{"compound": "Co₂CuAl₄", "space_group": "C2/m", "method": "PBEsol", "remark": "without LO-TO splitting", "ω_max(Γ) [cm^-1]": 365}
{"compound": "Zr₈Nb", "space_group": "I4/mmm", "method": "r2SCAN", "enthalpy of formation [eV per atom]": 0.11}
{"compound": "MnPd₂Co", "space_group": "I4/mmm", "method": "PBEsol", "N(E) within ~0.2 eV of EF [states/eV per atom]": 0.881, "average electron speed at the Fermi level [10⁵ m/s]": 2.828, "spin polarisation in the vicinity of the Fermi level [%]": -50.24, "maximum local spin moment [μ_B]": 3.565, "magnetocrystalline anisotropy energy (MAE, easy axis positive) [meV per atom]": 0.204, "Ku [MJ/m³]": 2.458}
{"compound": "Fe₃Co₅", "space_group": "Pmm2", "system": "on the lattice of Ir3Co5", "method": "r2SCAN", "remark": "doubtful: a control may not isolate what it is meant to, or may not be quite as described", "magnetic moment per atom [Bohr magnetons per atom]": 2.16}
{"compound": "Pb₂NiO₃F", "space_group": "P4/nmm", "method": "PBEsol", "magnetic moment per atom [Bohr magnetons per atom]": 0.02}
{"compound": "Ag₅Se₂Cl", "space_group": "C2/m", "system": "+2.4% biaxial strain in the (001) plane, other dimensions held", "method": "r2SCAN0", "calculated bandgap [eV]": 2.43}
{"compound": "FeGaIn", "space_group": "Pmmm", "system": "spins alternating (010) planes", "method": "r2SCAN", "magnetic moment per atom [Bohr magnetons per atom]": 0.00}
{"compound": "C₄H₃N₃", "space_group": "Pc", "system": "at 3 GPa", "method": "r2SCAN+D3(BJ)", "mean atomic volume [Å³ per atom]": 8.9, "experiment": "C4H3N3 (Pc) at ambient pressure: volume 10.74 Å³/atom (158 K, diffraction)"}
{"compound": "HfZr₂Pd₄As₄", "space_group": "Pm", "system": "+2.25% uniaxial strain along [001], other dimensions held", "method": "PBEsol", "remark": "doubtful: the average over energy may be far from the value at the Fermi level itself, and can even change the other way", "N(E) within ~0.4 eV of EF [states/eV per atom]": 0.260}
{"compound": "Ni₃AgSb₂Bi", "space_group": "Cm", "method": "MACE-MPA-0 (machine-learned potential)", "lowest zone-centre optic mode frequency (negative when imaginary) [cm^-1]": 53.54}
{"compound": "SrTlO₆I", "space_group": "P312", "system": "-2% uniaxial strain along [1-100]", "method": "r2SCAN", "E_strain [meV per atom]": 1.995, "axial stress under uniaxial loading (tensile positive) [GPa]": -2.040}
{"compound": "Zr₃O", "space_group": "R3̄c", "system": "+2.25% uniaxial strain along [11-20]", "method": "PBEsol", "N(E) within ~0.2 eV of EF [states/eV per atom]": 0.463, "E_strain [meV per atom]": 3.821, "axial stress under uniaxial loading (tensile positive) [GPa]": 3.163}